Calculated properties

Calculations on ScCuSe2 (C2/m) with r²SCAN+rVV10 yield a ρ of 5.42 g/cc, an energy relative to the most stable decomposition products of -3 meV per atom and a cohesive energy of 4.73 eV/atom. Experiment gives ScCuSe2 (trigonal, P-3) a density of 5.39 g/cm³ (X-ray). Calculations on the (0001) facet of ZrMgO3 (R-3) with the study of adsorption in HSE06 (starting from r²SCAN's structures) yield a ΔE_F* (HSE06) of 2.023 eV. Calculations on LiLuS2 (R-3m) with r²SCAN+rVV10 yield a ρ of 5.32 g/cc, an energy relative to the most stable decomposition products of -84 meV per atom and a cohesive energy of 5.19 eV/atom. With HSE06 hybrid DFT, we obtain for CuGePS (Pca21) a calculated band gap Eg of 1.27 eV. With r²SCAN+rVV10, we obtain for the (311) facet of IrMoTi2 (Fm-3m) a surface energy σ of 3.03 J/m2. Calculations on MoNb4Ba7O20 (P3m1) with r2SCAN meta-GGA yield a net magnetization of 0.00 μB/atom. Calculations on NiLaSrO4 (I4mm) with r2SCAN meta-GGA yield a highest magnetic moment on any atom of 1.05 μ_B, a μ0M of 0.00 T, an absolute spin polarisation at the Fermi level of 0.00 % and a ferromagnetic stabilization energy relative to the lowest competing magnetic order of -5 meV per magnetic atom. Calculations on Ir3Si2 (P-3m1) with r2SCAN meta-GGA yield a volume per atom of 14.1 Å^3/atom. With r²SCAN+rVV10, we obtain for the neutral tellurium vacancy in SnPb3Te4 (Pm-3m) (Te-rich) a formation energy of 2.26 eV. With r2SCAN meta-GGA, we obtain for Rb3CO3F (R-3c) a volume per atom of 18.7 Å^3/atom. Experimentally, it has a volume of 18.92 Å³/atom (diffraction). Calculations on monoclinic fergusonite NbLuO4 with DD-r²SCANH with spin-orbit coupling yield a DD-r²SCANH Eg(min. direct) − Eg(fundamental) of 0.10 eV. With r2SCAN meta-GGA, we obtain for Sn2BaS5 (Pccn) an E_f of -1.02 eV/atom. With r2SCAN meta-GGA, we obtain for Sr3Ag3Cd2 (Cmcm) a net magnetization of 0.00 μB/atom. Calculations on Zr15PbO32 (P1) with G0W0 with spin-orbit coupling yield a calculated band gap Eg of 4.12 eV. With r2SCAN meta-GGA, we obtain for Mg3Ca4H14 (P-62m) a calculated band gap Eg of 3.61 eV. Calculations on SiSe (Cmc2_1) with r2SCAN meta-GGA yield a ρ of 3.47 g/cc, an energy relative to the most stable decomposition products of 54 meV per atom and a cohesive energy of 3.94 eV/atom. Calculations on BaMg4Ge3 (P4/mmm) with r²SCAN+rVV10 yield a K0 of 53 GPa. Calculations on Bi2AuLa (P4/nmm) with r²SCAN+rVV10 yield a ρ of 11.32 g/cc, an energy relative to the most stable decomposition products of 54 meV per atom, a cohesive energy of 4.02 eV/atom and a density of states at the Fermi energy of 0.37 per eV per atom. With r²SCAN0, we obtain for RuSn8Hf7F48 (I4/mmm) (remark: the magnetic order is undecided) a highest magnetic moment on any atom of 1.19 μ_B and a μ0M of 0.02 T. With r2SCAN meta-GGA, we obtain for the (112) surface of Cu4O3 (I41/amd) an E_ads(H) from r2SCAN of -0.931 eV. With r2SCAN meta-GGA, we obtain for CsIOF4 (Pnma) a volume per atom of 20.5 Å^3/atom. Measurements on CsIOF4 (Pnma) find a volume of 20.71 Å³/atom (diffraction). Calculations on IrMnNb (Imma) with r2SCAN meta-GGA yield a ρ of 12.44 g/cc, an energy relative to the most stable decomposition products of 39 meV per atom, a cohesive energy of 6.00 eV/atom and a density of states at the Fermi energy of 0.86 per eV per atom. Calculations on the (110) facet of chalcopyrite MgGeP2 with r2SCAN meta-GGA yield a r2SCAN molecular adsorption energy of H2 of -0.14 eV. With r²SCAN+rVV10, we obtain for Cu2Sr4O7 (P2_1/c) a net magnetization of 0.00 μB/atom. Calculations on the (110) facet of NbCu3Te2S2 (Cmm2) with r2SCAN meta-GGA (remark: may be polar) yield a surface energy σ of 0.58 J/m2. With r2SCAN meta-GGA, we obtain for Ta54O (P4/mmm) (no spin) an E_f of -0.08 eV/atom. With HSE06 hybrid DFT, we obtain for Pb2Se5 (P1) a Nv*K* for holes (HSE06) of 1.4, a minimum effective mass of holes over all directions at the HSE06 level of 0.30 mₑ, a maximum effective mass of holes over all directions with the HSE06 hybrid functional of 2.01 mₑ, a HSE06 minimum direct VB1–VB2 splitting near the VBM of 0.42 eV, an assured valence-band Fermi surface complexity factor Nv*K* from HSE06 of 1.4 and an assured DOS mass md* for holes from HSE06 of 0.59 mₑ. Calculations on CaCu5-type SrCu5 (P6/mmm) with r2SCAN meta-GGA yield a ρ of 7.16 g/cc, an energy relative to the most stable decomposition products of 0 meV per atom, a cohesive energy of 3.59 eV/atom and a density of states at the Fermi energy of 0.47 per eV per atom. With DFT (PBEsol), we obtain for GaSc3N (Pm-3m) a net magnetization of 0.00 μB/atom. With r2SCAN meta-GGA, we obtain for cubic Laves phase Ni2La an E_f of -0.25 eV/atom. Experiment gives Ni2La (phase not stated) a formation enthalpy of -59.9 kJ/mol, or -0.207 eV/atom. With r2SCAN meta-GGA, we obtain for interstitial B in Zr5Al3N (P63/mcm) a ΔV on adding one B atom of 6.4 Å3 and a change in the cell's net magnetic moment due to a single boron interstitial of 0.00 μ_B. With r2SCAN meta-GGA, we obtain for the (113) facet of Al8IrY2 (P4/mmm) a vacuum work function of 4.24 eV.